kagome LuMn6Sn6 (space group P6/mmm, no. 191) | r²SCAN | density of states within about 0.4 eV of the Fermi level: 0.676 states/eV per atom | spin polarisation near the Fermi level: -34.85 % | largest spin moment on one atom: 3.204 μB [lab value: ordered moment 2.14 μB (for Mn, 2 K, neutron diffraction)]
hexagonal Mo1 N1 (space group P63/mmc, no. 194) | PBEsol | volume: 9.8 Å³/atom [lab value: Mo1 N1 (P63mc): volume 10.01 Å³/atom (diffraction)]
Ga2 Se1 Te2, nanosheet | HSE06 (remark: doubtful: this k-mesh is coarse for a metal) | work function: 5.20 eV
orthorhombic Cr1 O8 Ta3 (space group Immm, no. 71) | PBE | density of states within about 0.4 eV of the Fermi level: 0.335 states/eV per atom | spin polarisation near the Fermi level: -32.17 % | largest spin moment on one atom: 2.693 μB
monoclinic Ge1 Si1 (space group Cm, no. 8), under uniaxial strain of -3% in the [100] direction | LDA | volume: 20.6 Å³/atom
orthorhombic I1 Ni2 P1 (space group Pmn21, no. 31) | SevenNet-l3i5 (machine-learned potential) | formation energy: -0.23 eV/atom
trigonal Cd4 Ge1 O8 Si1 (space group P3m1, no. 156) | MACE-MPA-0 (machine-learned potential) | volume: 14.1 Å³/atom
tetragonal As4 In5 P1 (space group I-4, no. 82), (001)-plane biaxial strain: -1% | GFN1-xTB (tight binding) (remark: without LO-TO splitting) | highest zone-center phonon: 331 cm-1
tetragonal Ag1 Na1 Te1 (space group P4/nmm, no. 129) | r2SCANh | calculated smallest direct gap: 1.452 eV
rhombohedral As1 K3 Li3 P1 (space group R3m, no. 160), (0001)-plane biaxial strain: +1.6% | GW (G₀W₀@PBE) | calculated smallest direct gap: 1.904 eV
rhombohedral Al2 Ga1 In1 O6 (space group R3, no. 146), (0001)-plane biaxial strain: -0.5% | MACE-MPA-0 (machine-learned potential) | energy relative to the unstrained cell: 0.695 meV/atom | mean in-plane stress, positive in tension: -2.265 GPa
hexagonal Rh3 W1 (space group P63/mmc, no. 194), (0001)-plane biaxial strain: +2% | PBE | lattice constant a: 5.615 Å | lattice constant c: 4.314 Å | density: 13.89 g/cm³ | mean distance to the nearest neighbour: 2.693 Å | shortest distance from W to its first shell of neighbours: 2.693 Å | longest distance from W to its first shell of neighbours: 2.807 Å [lab value: unstrained Rh3 W1 (MgCd3 type, P63/mmc): a = 5.453, c = 4.35 Å (ordered by annealing at 1200 C, X-ray diffraction)]
Al5P3As2 (space group I-4m2) | LAK | volume: 21.8 Å³/atom
monoclinic Co3 Fe4 Mn1 (space group Pm, no. 6), under uniaxial strain of -1.5% in the [001] direction | MEAM (force field) | energy relative to the unstrained cell: 0.629 meV/atom | uniaxial stress, positive in tension: -2.112 GPa
tetragonal Ag1 Ga1 Se1 Te1 (space group P4mm, no. 99) | r²SCAN | formation energy: 0.09 eV/atom
tetragonal Na1 O1 Rb1 (space group P4/nmm, no. 129) | r²SCAN | electron effective mass: 0.42 m_e